Calculated properties

Task: estimate the r2SCAN result for Ag$_{4}$Ba$_{2}$Ge$_{3}$Sn (P$\bar{4}$m2).
Answer: lattice parameter a 4.622 Å and unit-cell edge length c 11.25 Å

Q: What does r2SCAN give for a free-standing 2D crystal of MnO$_{4}$Pd?
A: The lattice parameter a is 2.935 Å, the unit-cell edge length b is 5.123 Å and the distance between the outermost atomic planes is 1.958 Å.

Q: What does r2SCAN give for C$_{\mathrm{N}}$ in B$_{3}$Ba$_{4}$N$_{6}$Na (Im$\bar{3}$m) (1 in every 12 substituted)?
A: The lattice parameter a is 7.938 Å, the average distance from the dopant site to its nearest neighbor is 1.446 Å and the relative change in volume per atom is 0.953 %.

Task: estimate the r2SCAN result for PtPdGe4 (R-3m).
Answer: lattice parameter a 4.253 Å and unit-cell edge length c 20.82 Å

Task: estimate the r2SCAN result for BFN$_{2}$Sr$_{2}$ (Pnma).
Answer: lattice parameter a 9.866 Å, unit-cell edge length b 3.907 Å and unit-cell edge length c 10.20 Å
In the lab, it shows a = 9.891, b = 3.904, c = 10.193 Å (diffraction, on the paper's own axes).

Task: estimate the r2SCAN result for Nb$_{\mathrm{Zr}}$ in CaP$_{4}$Y$_{2}$Zr (P2/m) (1 in every 4 substituted).
Answer: lattice parameter a 6.783 Å, unit-cell edge length b 3.934 Å, unit-cell edge length c 6.875 Å, mean dopant-site bond length (CN = 6) 2.646 Å and relative change in volume per atom -1.248 %

Task: estimate the r2SCAN+D3(BJ) result for Nb$_{2}$S$_{7}$SeW$_{2}$ (P1).
Answer: lattice parameter a 3.271 Å, unit-cell edge length b 5.673 Å and unit-cell edge length c 12.74 Å

Task: estimate the r2SCAN result for Cs$_{\mathrm{Ba}}$ (8-fold site) in Ba$_{3}$O$_{5}$Si (I4/mcm) (1 in every 12 substituted).
Answer: lattice parameter a 7.302 Å, unit-cell edge length c 11.39 Å, mean dopant-site bond length (CN = 8) 2.963 Å and relative change in volume per atom 1.063 %

Task: estimate the HSE06 result for Mo$_{\mathrm{Bi}}$ (6-fold site) in β-BiNbO$_{4}$ (1 in every 4 substituted).
Answer: lattice parameter a 5.444 Å, unit-cell edge length b 7.551 Å, unit-cell edge length c 7.819 Å, mean dopant-site bond length (CN = 6) 2.145 Å and relative change in volume per atom -4.815 %

Task: estimate the r2SCAN result for Zn$_{\mathrm{Mg}}$ in Mg$_{2}$Pd$_{9}$Ta (P4/mmm) (1 in every 8 substituted).
Answer: lattice parameter a 3.924 Å, unit-cell edge length c 11.82 Å, mean dopant-site bond length (CN = 12) 2.771 Å and relative change in volume per atom -0.339 %

Task: estimate the r2SCAN result for AlFe$_{2}$Ti (P4/mmm).
Answer: lattice parameter a 4.076 Å and unit-cell edge length c 2.929 Å

Task: estimate the r2SCAN result for Pt$_{\mathrm{Ni}}$ in Al$_{6}$CoNi (P$\bar{6}$m2) (1 in every 4 substituted).
Answer: lattice parameter a 4.155 Å, unit-cell edge length c 7.542 Å, mean dopant-site bond length (CN = 11) 2.655 Å and relative change in volume per atom 1.575 %

Task: estimate the r2SCAN result for a free-standing 2D crystal of Hf$_{3}$SeTe$_{7}$Zr.
Answer: lattice parameter a 3.986 Å, unit-cell edge length b 13.81 Å and distance between the outermost atomic planes 3.603 Å

Q: What does r2SCAN give for Ga$_{\mathrm{Pd}}$ in Pd$_{2}$Ta (Immm) (1 in every 18 substituted)?
A: The lattice parameter a is 2.846 Å, the unit-cell edge length b is 3.887 Å, the unit-cell edge length c is 8.422 Å, the mean dopant-site bond length (CN = 12) is 2.803 Å and the relative change in volume per atom is -0.028 %.

Q: What does PBEsol give for As substituting for Si in Fe2Si (P-3m1) (1 in 12)?
A: The lattice parameter a is 3.892 Å, the unit-cell edge length c is 4.793 Å, the mean dopant-site bond length (CN = 8) is 2.384 Å and the relative change in volume per atom is 0.802 %.

Task: estimate the r2SCAN result for Sc4Ga3Ge (Pmm2).
Answer: lattice parameter a 3.821 Å, unit-cell edge length b 4.062 Å and unit-cell edge length c 10.14 Å